Simulation summary

Q: What does Boltzmann equation in r2SCAN+rVV10 give for chalcopyrite ZnGeSb2 (I-42d)?
A: The off-diagonal share of the lattice thermal conductivity at room temperature from r2SCAN Boltzmann transport is 0.85 %, the κL anisotropy (max/min) at room temperature from the r²SCAN phonon BTE is 1.04, the smallest eigenvalue of the κL tensor at room temperature (r2SCAN-BTE) is 16.27 W m⁻¹ K⁻¹, the mean phonon Γ/ω (r2SCAN+vdW, 300 K) is 0.6 % and the orientation-averaged phonon thermal conductivity at room temperature from r²SCAN Boltzmann transport calculations is 16.73 W m⁻¹ K⁻¹.

Task: estimate the Boltzmann equation in r2SCAN+rVV10 result for K2MgGeTe4 (I-42m).
Answer: off-diagonal share of the lattice thermal conductivity at room temperature from r2SCAN Boltzmann transport 5.52 %, κL anisotropy (max/min) at room temperature from the r²SCAN phonon BTE 2.40, smallest eigenvalue of the κL tensor at room temperature (r2SCAN-BTE) 0.88 W m⁻¹ K⁻¹, average relative linewidth ⟨Γ/ω⟩ at room temperature from the r2SCAN phonon Boltzmann equation 2.47 % and mean phonon thermal conductivity κph at room temperature calculated using r2SCAN with van der Waals corrections 1.29 W m⁻¹ K⁻¹

Q: What does Boltzmann equation in r2SCAN+D4 give for rhombohedral Ge2Se3 (R-3m)?
A: The off-diagonal share of the lattice thermal conductivity at room temperature from r2SCAN Boltzmann transport is 5.00 % and the mean phonon Γ/ω (r2SCAN+vdW, 300 K) is 2.7 %.

Q: What does Boltzmann equation in r2SCAN give for ilmenite-type ZnGeO3?
A: The off-diagonal share of the lattice thermal conductivity at room temperature from r2SCAN Boltzmann transport is 4.00 %, the κL anisotropy (max/min) at room temperature from the r²SCAN phonon BTE is 1.50, the smallest eigenvalue of the κL tensor at room temperature (r2SCAN-BTE) is 7.21 W m⁻¹ K⁻¹, the average relative linewidth ⟨Γ/ω⟩ at room temperature from the r2SCAN phonon Boltzmann equation is 1.80 %, the orientation-averaged phonon thermal conductivity at room temperature from r²SCAN Boltzmann transport calculations is 9.61 W m⁻¹ K⁻¹ and the isotropically averaged lattice contribution to the thermal conductivity for a crystallite size of 20 nm at room temperature (DFT, r2SCAN) is 3.84 W m⁻¹ K⁻¹.

Task: estimate the Boltzmann equation in r2SCAN+rVV10 result for tetragonal Al2SiTe (I-42d).
Answer: off-diagonal share of the lattice thermal conductivity at room temperature from r2SCAN Boltzmann transport 0.68 %, κL anisotropy (max/min) at room temperature from the r²SCAN phonon BTE 1.11, smallest eigenvalue of the κL tensor at room temperature (r2SCAN-BTE) 14.95 W m⁻¹ K⁻¹, average relative linewidth ⟨Γ/ω⟩ at room temperature from the r2SCAN phonon Boltzmann equation 0.68 % and orientation-averaged phonon thermal conductivity at room temperature from r²SCAN Boltzmann transport calculations 16.09 W m⁻¹ K⁻¹

In the lab, CaZrO3 (Pnma) shows a thermal conductivity of 4.6 W/(m K) (commercial dielectric ceramic grade).
Q: What does Boltzmann equation in r2SCAN give for orthorhombic CaZrO3 (Pnma)?
A: The off-diagonal share of the lattice thermal conductivity at room temperature from r2SCAN Boltzmann transport is 15.44 %, the κL anisotropy (max/min) at room temperature from the r²SCAN phonon BTE is 1.17, the smallest eigenvalue of the κL tensor at room temperature (r2SCAN-BTE) is 3.96 W m⁻¹ K⁻¹, the average relative linewidth ⟨Γ/ω⟩ at room temperature from the r2SCAN phonon Boltzmann equation is 2.85 % and the r2SCAN direction-averaged lattice thermal conductivity κL at room temperature is 4.34 W m⁻¹ K⁻¹.

Q: What does Boltzmann equation in r2SCAN+rVV10 give for tetragonal beryllium zinc tin arsenide (BeZnSn2As4) (I-42m)?
A: The off-diagonal share of the lattice thermal conductivity at room temperature from r2SCAN Boltzmann transport is 0.46 %, the κL anisotropy (max/min) at room temperature from the r²SCAN phonon BTE is 1.24, the smallest eigenvalue of the κL tensor at room temperature (r2SCAN-BTE) is 17.68 W m⁻¹ K⁻¹, the average relative linewidth ⟨Γ/ω⟩ at room temperature from the r2SCAN phonon Boltzmann equation is 0.50 % and the mean phonon thermal conductivity κph at room temperature calculated using r2SCAN with van der Waals corrections is 20.5 W m⁻¹ K⁻¹.

Task: estimate the Boltzmann equation in r2SCAN+rVV10 result for rhombohedral Al4CdAs4Se (R3m).
Answer: off-diagonal share of the lattice thermal conductivity at room temperature from r2SCAN Boltzmann transport 0.68 %, κL anisotropy (max/min) at room temperature from the r²SCAN phonon BTE 3.87, smallest eigenvalue of the κL tensor at room temperature (r2SCAN-BTE) 5.26 W m⁻¹ K⁻¹, average relative linewidth ⟨Γ/ω⟩ at room temperature from the r2SCAN phonon Boltzmann equation 0.66 % and mean phonon thermal conductivity κph at room temperature calculated using r2SCAN with van der Waals corrections 15.34 W m⁻¹ K⁻¹

As measured, ZrO2 (phase not stated) has a thermal conductivity of 2.1 W/(m K) (ceramic, 298 K).
Task: estimate the Boltzmann equation in r2SCAN result for ZrO2 (Pca21).
Answer: off-diagonal share of the lattice thermal conductivity at room temperature from r2SCAN Boltzmann transport 5.63 %, κL anisotropy (max/min) at room temperature from the r²SCAN phonon BTE 1.25, smallest eigenvalue of the κL tensor at room temperature (r2SCAN-BTE) 7.78 W m⁻¹ K⁻¹, average relative linewidth ⟨Γ/ω⟩ at room temperature from the r2SCAN phonon Boltzmann equation 1.87 % and r2SCAN direction-averaged lattice thermal conductivity κL at room temperature 8.57 W m⁻¹ K⁻¹

Task: estimate the Boltzmann equation in r2SCAN result for orthorhombic cesium sodium phosphide (CsNa2P) (Pmmn).
Answer: off-diagonal share of the lattice thermal conductivity at room temperature from r2SCAN Boltzmann transport 12.50 %, κL anisotropy (max/min) at room temperature from the r²SCAN phonon BTE 2.26, smallest eigenvalue of the κL tensor at room temperature (r2SCAN-BTE) 0.70 W m⁻¹ K⁻¹, average relative linewidth ⟨Γ/ω⟩ at room temperature from the r2SCAN phonon Boltzmann equation 4.92 % and r2SCAN direction-averaged lattice thermal conductivity κL at room temperature 1.12 W m⁻¹ K⁻¹

As measured, In0.5Ga0.5As (alloy, F-43m) has a thermal conductivity of 0.05 W/(cm K) (polycrystal, lattice part, minimum of the alloy series).
Q: What does Boltzmann equation in r2SCAN+rVV10 give for CuAu-I ordered In0.5Ga0.5As (P-4m2)?
A: The off-diagonal share of the lattice thermal conductivity at room temperature from r2SCAN Boltzmann transport is 0.25 %, the κL anisotropy (max/min) at room temperature from the r²SCAN phonon BTE is 1.14, the smallest eigenvalue of the κL tensor at room temperature (r2SCAN-BTE) is 19.13 W m⁻¹ K⁻¹, the average relative linewidth ⟨Γ/ω⟩ at room temperature from the r2SCAN phonon Boltzmann equation is 0.83 % and the mean phonon thermal conductivity κph at room temperature calculated using r2SCAN with van der Waals corrections is 20.9 W m⁻¹ K⁻¹.

Q: What does Boltzmann equation in r2SCAN+rVV10 give for RbV3O8 (P21/m)?
A: The off-diagonal share of the lattice thermal conductivity at room temperature from r2SCAN Boltzmann transport is 17.57 %, the κL anisotropy (max/min) at room temperature from the r²SCAN phonon BTE is 2.23, the smallest eigenvalue of the κL tensor at room temperature (r2SCAN-BTE) is 1.15 W m⁻¹ K⁻¹, the average relative linewidth ⟨Γ/ω⟩ at room temperature from the r2SCAN phonon Boltzmann equation is 2.53 % and the mean phonon thermal conductivity κph at room temperature calculated using r2SCAN with van der Waals corrections is 1.97 W m⁻¹ K⁻¹.

Q: What does Boltzmann equation in r2SCAN give for sulvanite-type NbCu3Te4?
A: The off-diagonal share of the lattice thermal conductivity at room temperature from r2SCAN Boltzmann transport is 0.98 %, the κL anisotropy (max/min) at room temperature from the r²SCAN phonon BTE is 1.00, the smallest eigenvalue of the κL tensor at room temperature (r2SCAN-BTE) is 5.01 W m⁻¹ K⁻¹, the average relative linewidth ⟨Γ/ω⟩ at room temperature from the r2SCAN phonon Boltzmann equation is 1.08 % and the orientation-averaged phonon thermal conductivity at room temperature from r²SCAN Boltzmann transport calculations is 5.01 W m⁻¹ K⁻¹.

Task: estimate the Boltzmann equation in r2SCAN result for calcite-type GaBO3 (R-3c).
Answer: off-diagonal share of the lattice thermal conductivity at room temperature from r2SCAN Boltzmann transport 2.10 %, κL anisotropy (max/min) at room temperature from the r²SCAN phonon BTE 1.04, smallest eigenvalue of the κL tensor at room temperature (r2SCAN-BTE) 16.91 W m⁻¹ K⁻¹, average frequency-normalised phonon broadening at room temperature at the r2SCAN level 1.1 % and orientation-averaged phonon thermal conductivity at room temperature from r²SCAN Boltzmann transport calculations 17.11 W m⁻¹ K⁻¹

When GaS (P63/mmc) is measured, the thermal conductivity is 10 W/(m K) (single crystal, in the basal plane, 295 K, steady-state heat flow).
Task: estimate the Boltzmann equation in r2SCAN+rVV10 result for rhombohedral gallium sulfide (GaS) (R-3m).
Answer: off-diagonal share of the lattice thermal conductivity at room temperature from r2SCAN Boltzmann transport 0.23 %, κL anisotropy (max/min) at room temperature from the r²SCAN phonon BTE 12.25, smallest eigenvalue of the κL tensor at room temperature (r2SCAN-BTE) 2.70 W m⁻¹ K⁻¹, average relative linewidth ⟨Γ/ω⟩ at room temperature from the r2SCAN phonon Boltzmann equation 0.53 % and mean phonon thermal conductivity κph at room temperature calculated using r2SCAN with van der Waals corrections 22.9 W m⁻¹ K⁻¹

Q: What does Boltzmann equation in r2SCAN give for tetragonal magnesium tantalum oxide (MgTa2O6) (P42/mnm)?
A: The off-diagonal share of the lattice thermal conductivity at room temperature from r2SCAN Boltzmann transport is 8.10 %, the κL anisotropy (max/min) at room temperature from the r²SCAN phonon BTE is 1.13, the κ_lat along the lowest-conductivity axis (T = 300 K, r²SCAN) is 6.26 W m⁻¹ K⁻¹, the average relative linewidth ⟨Γ/ω⟩ at room temperature from the r2SCAN phonon Boltzmann equation is 3.10 % and the orientation-averaged phonon thermal conductivity at room temperature from r²SCAN Boltzmann transport calculations is 6.78 W m⁻¹ K⁻¹.